Computed values

AlN, (110) film, about 11 Å thick, with Ga for the outermost Al by rSCAN → electron affinity 3.4 eV
KYF4 (potassium yttrium fluoride) (R-3m), (11-20) facet, slab thickness = 6.0 Å by GGA-PBE → electron affinity 2.0 eV
germanane (GeH) (P-3m1), two-dimensional crystal, 3-layer by DFT-LDA → electron affinity 4.0 eV
hexagonal CdS, (10-10) facet, slab thickness = 3.6 Å by GGA-PBEsol → electron affinity 3.8 eV; vs measured: CdS (P63mc): electron affinity = 4.8 eV (single crystal, photoemission)